With DFT (PBEsol), we obtain for Al1 Cu1 In1 Li1 S1 Te3 [P1] (remark: doubtful) a static k value of 11.3.

Calculations on Cd1 Li1 P1 [P6_3mc] with PET-OMAD-S (machine-learned potential) yield an incompressibility of 57 GPa.

With hybrid DFT (HSE06), we obtain for Cr1 S2 Sn1 [R-3m] (remark: not the ground state) an average volume per atom of 21.0 Å^3/atom.

Calculations on Au1 Ga1 Te2 [P1] with rev-vdW-DF2 yield a N(E) within ~0.2 eV of E_F of 0.136 states/eV per atom.

Calculations on In4Al2As3Sb3 [P3m1] with DFT (PBEsol) (remark: without LO-TO splitting) yield a maximum zone-center phonon frequency (no LO-TO splitting) of 350 1/cm.

Calculations on Hg2 In3 Na3 Te8 [P-4] with DFT (PBEsol) yield a directional harmonic mean hole mass ⟨1/m_h*⟩⁻¹ of 0.254 m_0.

Calculations on Ag1 Hg2 In1 Se4 [I-42m] with DFT (PBEsol) yield an average volume per atom of 28.1 Å^3/atom.

With PET-OMAD-S (machine-learned potential), we obtain for TiIrAgCu [F-43m] (remark: without LO-TO splitting) a maximum zone-center phonon frequency (no LO-TO splitting) of 242 1/cm.

With DFT (r2SCAN), we obtain for O1 Sc4 Se3 [Cmmm] (in the Sc4CSe3 lattice) (remark: doubtful: the average over energy may be far from the value at the Fermi level itself, and can even change the other way) a N(E) within ~0.2 eV of E_F of 0.420 states/eV per atom.

With PET-OMat-S (machine-learned potential), we obtain for As4 Ge2 Hg1 Mg1 [I-4] an average volume per atom of 26.0 Å^3/atom.

Calculations on Dy4Ni4BiSb3 [P-43m] with PET-OMat-S (machine-learned potential) yield an average volume per atom of 21.6 Å^3/atom.

With SevenNet-0 (machine-learned potential), we obtain for Al5 Pt1 Ti1 [P4/mmm] an average volume per atom of 16.6 Å^3/atom.

With rVV10, we obtain for Bi1 In2 Sb1 Te6 [Pm] ((001) biaxial strain, ε = +3%) a N(E) within ~0.2 eV of E_F of 0.171 states/eV per atom, an E_strained − E_unstrained of 9.203 meV/atom and an average of the two in-plane principal stresses (tension taken as positive) of 1.370 GPa.

With PET-OMAD-S (machine-learned potential), we obtain for Be2 Mg1 N2 [P-3m1] an incompressibility of 190 GPa.

Calculations on VZnBr4 [C2/m] with r2SCAN+D3(BJ) (remark: not the ground state) yield a lowest zone-center optical phonon frequency (negative if imaginary) of 74.91 1/cm.

Calculations on Hf1 N2 Ti2 [Immm] with DFT (PBEsol) yield a lowest zone-center optical phonon frequency (negative if imaginary) of 158.7 1/cm, a λ of 0.304 and an electron MFP at 300 K of 8.243 nm.

Calculations on Al3 Cu2 Y1 [P6/mmm] with hybrid DFT (HSE06) yield a lowest zone-center optical phonon frequency (negative if imaginary) of 124.8 1/cm.

Calculations on C2 Ta1 V2 [R-3m] with hybrid DFT (HSE06) yield a lowest zone-center optical phonon frequency (negative if imaginary) of 156.9 1/cm.

Calculations on zircon-type HfSiO4 (uniaxially strained by +0.5% along [001]) with r2SCAN+rVV10 yield a calculated bandgap energy of 6.01 eV. In the lab, unstrained HfSiO4 (amorphous) shows a band gap of 6.0 eV.

Calculations on Al5 As3 Ga1 P3 [Pmm2] with PET-OMAD-S (machine-learned potential) yield an elastic-constant Debye temperature T_D of 407.9 K.

With SCAN+rVV10, we obtain for tetragonal PbTiO3 ((110) biaxial strain, ε = +1.5%) an average volume per atom of 12.9 Å^3/atom. Measurements on unstrained PbTiO3 (P4mm) find a volume of 12.67 Å³/atom (158 K, diffraction).

With rVV10, we obtain for PbAs2S4 [R-3m] an average volume per atom of 22.8 Å^3/atom. In the lab, PbAs2S4 (Pnma) shows a volume of 23.16 Å³/atom (diffraction).

Calculations on Zr3HfN2 [Amm2] (on the lattice of Zr3TiN2) with TPSS yield a N(E) within ~0.2 eV of E_F of 0.484 states/eV per atom.

Calculations on CaIrGaZn [R3m] with PET-OMAD-S (machine-learned potential) yield an incompressibility of 64 GPa.

With DFT (PBEsol), we obtain for ordered Mo0.625W0.375 [P4/mmm] a N(E) within ~0.2 eV of E_F of 0.502 states/eV per atom.

With rVV10, we obtain for Al6 Ir1 Si2 [P-62m] an average volume per atom of 16.4 Å^3/atom.

With HISS, we obtain for Au4 Mn1 [I4/m] (in the TiAu4 lattice) a calculated bandgap energy of 0.00 eV.

Calculations on Bi1 Cs1 K1 Li1 [R3m] with DFT (PBEsol) (remark: without LO-TO splitting) yield a maximum zone-center phonon frequency (no LO-TO splitting) of 241 1/cm.

With hybrid DFT (HSE06), we obtain for Ge1 La1 N1 Ru2 Si1 [I4mm] a calculated bandgap energy of 0.00 eV.

With PET-OMAD-S+D3(BJ) (machine-learned potential), we obtain for Cd4SSeTe2 [P-42m] an average volume per atom of 29.1 Å^3/atom.

With DFT (r2SCAN), we obtain for C6 Si5 W1 [P3m1] a formation energy from the elements of -0.14 eV/atom.

With HLE16, we obtain for SrSiAsP [I212121] (remark: doubtful) a m_e* of 0.49 m_0.